First-principles data

r²SCAN run on Mo₃Cr₂ (No. 123) finished: formation energy = 0.18 eV per atom
r²SCAN run on OsCuC₅N₆O (No. 107) finished: formation energy = 0.23 eV per atom
mBEEF run on Ca₃Sc₂O₆ (No. 139) (remark: doubtful: it includes the strain energy of another functional's geometry) finished: formation energy = -3.33 eV per atom
PBEsol+D3(BJ) run on SeO2 (P1) (remark: doubtful: it includes the strain energy of another functional's geometry) finished: formation energy = -0.70 eV per atom; vs observed: SeO2 (P42/mbc): formation enthalpy = -56.4 kcal/mol (298 K)
SevenNet-0 (machine-learned potential) run on CdSn₃O₄ (No. 107) (remark: doubtful: it includes the strain energy of another functional's geometry) finished: formation energy = -1.20 eV per atom
HSE06+D3(BJ) run on SiSe2 (P-3m1) (remark: doubtful: it includes the strain energy of another functional's geometry) finished: formation energy = -0.39 eV per atom; vs observed: SiSe2 (Ibam): formation enthalpy = -180 kJ/mol (298 K, thermochemical tables)
r²SCAN run on UCuC₂ (No. 129) (remark: doubtful) finished: formation energy = -0.10 eV per atom
MS-PBEl run on Hg4Zn4Se7Te (P3m1) (remark: doubtful: it includes the strain energy of another functional's geometry) finished: formation energy = -0.37 eV per atom
GGA-PBEsol run on La2AsBi (Fd-3m) finished: formation energy = -1.28 eV per atom
HSE run on Ca₃N₂ (No. 194) finished: formation energy = -0.69 eV per atom; vs observed: Ca3N2 (Ia-3): formation enthalpy = -431 kJ/mol (single crystal, 298 K)
MS1 run on MgTaCo₂ (No. 225) finished: formation energy = -0.20 eV per atom
r²SCAN run on Ca₂Ni₂Al (No. 71) finished: formation energy = -0.29 eV per atom
r²SCAN run on Ba₄N₄ClF (No. 5) finished: formation energy = -1.58 eV per atom
MS1 run on In3Al3P2As4 (P3m1) finished: formation energy = -0.42 eV per atom
LDA run on ordered ZnP₀.₅Sb₁.₅ (No. 36) (remark: doubtful: it includes the strain energy of another functional's geometry) finished: formation energy = 0.11 eV per atom
mBEEF run on Li₂SrO₂ (No. 164) finished: formation energy = -2.37 eV per atom